DFT results

Compound	Space group	System	Theory	Remark	Result	experimental value
platinous sulfide	P42/m, no. 84	(001) plane strained biaxially by +0.75%	HSE06	-	calculated bandgap energy 1.29 eV	PtS (tetragonal, B17, P42/mmc): band gap 0.64 eV (polycrystal, thermal gap, p-type)
BrHIK	P63mc, no. 186	-	r²SCAN+D3(BJ)	-	hole effective mass (harmonic mean over directions) 2.127 m_0; highest zone-center phonon frequency of the computed cell 1436 1/cm; ΔE_mix vs. P63/mmc KHBr2 and P63/mmc KHI2 2.064 meV atom⁻¹	-
ordered FeSi0.5Ge0.5	P4/mmm, no. 123	-	vdW-DF3-opt1	without LO-TO splitting	highest optical phonon frequency at Γ 344 1/cm	-
Br6Cu2Mo	R-3, no. 148	(0001) plane strained biaxially by -2.4%	r²SCAN+D3(BJ)	without LO-TO splitting	highest optical phonon frequency at Γ 235 1/cm	-
Al2InP3	I-4m2, no. 119	(001) plane strained biaxially by +1%	r²SCAN	-	volume per atom 22.3 Å³/atom	-
calcium metatantalate	P-31m, no. 162	-	GGA-PBEsol	-	εs 20.2	CaTa2O6 (phase not stated): static permittivity 21.2 (ceramic, microwave frequency)
CaPt2Y	Amm2, no. 38	-	r²SCAN	-	volume per atom 22.4 Å³/atom	-
Co2CuZr2	Immm, no. 71	-	PET-OMat-S (machine-learned potential)	-	ΔEf -0.29 eV atom⁻¹	-
Au2NiSn	P4/mmm	-	HSE12s	-	calculated bandgap energy 0.00 eV	-
AuBaO2	C2/m, no. 12	-	HSE06+BSE	-	lowest direct exciton binding energy 1.136 eV	-
AgLuSeTe	R-3m, no. 166	-	LDA	-	calculated bandgap energy 1.11 eV	-
CGe7	Amm2, no. 38	(001) plane strained biaxially by -1.6%	SOGGA	-	volume per atom 19.3 Å³/atom	-
zirconium monotelluride	P4/nmm, no. 129	(001)-plane biaxial strain: +2.4%, cell clamped out of plane	optB88-vdW	doubtful	wavenumber of the lowest-lying optical phonon at the Brillouin zone centre (negative if imaginary) 36.75 1/cm	-
CsH6RuY	F-43m, no. 216	-	MACE-MPA-0 (machine-learned potential)	-	ΔEf -0.23 eV atom⁻¹	-
AsCd2P3Si2	C2, no. 5	-	r²SCAN	-	ΔEf -0.27 eV atom⁻¹	-
CdPbSeTe	P3m1, no. 156	-	SCAN+rVV10	-	me* 0.24 m_0	-
anti-CdCl2-type yttrium hypocarbide	-	(0001) plane strained biaxially by -1.6%	HSE12s	-	volume per atom 22.5 Å³/atom	unstrained Y2C (R-3m): volume 22.71 Å³/atom (diffraction)
ZrAl2	P6/mmm	-4.5% uniaxial strain along [1-100]	HSEsol	-	DOS within ~0.2 eV of EF 0.261 states/eV per atom; mean Fermi velocity ⟨vF⟩ 8.831 10⁵ m/s; uniaxial stress (+ tensile, − compressive) -7.837 GPa	-
Al4Lu3Y	Im-3m, no. 229	-	PET-OMat-S (machine-learned potential)	-	ΔEf -0.38 eV atom⁻¹	-
Ca3Mg3Ge2O2	Fmm2	-	SG4	-	DOS within ~0.4 eV of EF 0.112 states/eV per atom	-
CuInSn	F-43m, no. 216	-	r²SCAN	-	ΔEf -0.01 eV atom⁻¹	-
Sr2GeSe4	Ama2	-2.25% biaxial strain in the (001) plane, other dimensions held	HSE06	-	calculated bandgap energy 2.63 eV	unstrained Sr2GeSe4 (Ama2): band gap 2.0 eV (optical)
ordered W0.75Mo0.25	Fm-3m, no. 225	-	r²SCAN	doubtful	DOS within ~0.2 eV of EF 0.423 states/eV per atom	-
CFe2Ga2Y	P4/mmm, no. 123	(001) plane strained biaxially by +3%	HSE06	-	DOS within ~0.2 eV of EF 0.263 states/eV per atom; ΔE vs. the undeformed cell 29.65 meV atom⁻¹; avg. in-plane stress (+ = tension) 11.28 GPa	-
ZrTa2Ge2Si4	C222	-	GGA-PBEsol	-	ΔEf -0.54 eV atom⁻¹	-
AlGa3Ge4Pt4	P-43m, no. 215	+2% [001] uniaxial strain	GGA-PBEsol	-	wavenumber of the lowest-lying optical phonon at the Brillouin zone centre (negative if imaginary) 80.36 1/cm	-
N2TaTi	P-3m1, no. 164	-	PET-OMAD-S (machine-learned potential)	-	Voigt–Reuss–Hill shear modulus 165.7 GPa; Hill Young's modulus EH 416.5 GPa; elastic stiffness constant C11 468.6 GPa; elastic stiffness constant C12 145.6 GPa; elastic stiffness constant C13 188.6 GPa; elastic stiffness constant C33 617.6 GPa	-
Br5CaIIn2Pb	P1, no. 1	-	r²SCAN	-	ΔEf -1.35 eV atom⁻¹	-
CrIr3	Pm-3m, no. 221	-	GW (G₀W₀@PBEsol)	-	calculated bandgap energy 0.00 eV	-
δ1-molybdenum mononitride	-	+0.75% shear deformation between [1-100] and [11-20]	GGA-PBEsol	-	DOS within ~0.2 eV of EF 0.531 states/eV per atom; mean Fermi velocity ⟨vF⟩ 6.422 10⁵ m/s; ΔE vs. the undeformed cell 0.403 meV atom⁻¹; τ 1.750 GPa	-
1T-HfS2	P-3m1	-	PET-OMat-S+D3(BJ) (machine-learned potential)	-	volume per atom 21.5 Å³/atom	-
Al2B2GaSb5	R3m, no. 160	-	LDA	-	calculated bandgap energy 0.00 eV	-